At the GW (G0W0 from PBEsol) level, In3Al2P5 (R3m) (-1% biaxial strain in the (11-20) plane) shows a theoretical electronic band gap of 1.49 eV. In experiments on In3Al2P5 (alloy, P63mc), the band gap is 2.23 eV (nanostructure, 300 K, photoluminescence).

According to HSE06, HfMo3V2N6 (P3m1) has a theoretical electronic band gap of 0.00 eV.

According to PBEsol, Mo4Ru6CoNi (Cm) has a theoretical electronic band gap of 0.00 eV.

According to DD-RSH-CAM, Pb2SnO4 (I4/mmm) has a theoretical electronic band gap of 3.52 eV.

According to MS-PBEl, Sc3Au4 (I4/mmm) has a theoretical electronic band gap of 0.00 eV.

According to DD-PBE0, C10H6F2N4 (P-1) has a theoretical electronic band gap of 3.81 eV.

According to HSE06, ReIr3 (P63/mmc) has a theoretical electronic band gap of 0.00 eV.

At the HSE12s level, Mg2SiO4 (P-3m1) shows a theoretical electronic band gap of 7.07 eV. In experiments on Mg2SiO4 (forsterite, Pnma), the band gap is 8.7 eV (300 K, normal-incidence specular reflectance).

According to r²SCAN+rVV10, Pb3Cd2S5 (R3m) has a theoretical electronic band gap of 1.35 eV.

At the GW (G0W0 from PBEsol) level, GeSiO4 (Cmmm) (on the lattice of SnSiO4) shows a theoretical electronic band gap of 2.95 eV.

According to HSE06, AgInSn (C2/m) (-1% uniaxial strain along [001]) (remark: doubtful: it relaxed to a cell whose proportions differ from the given one's by over 8%) has a theoretical electronic band gap of 0.00 eV.

At the PBEsol+D3(BJ) level, AgAuS2 (C2/m) shows a theoretical electronic band gap of 0.00 eV.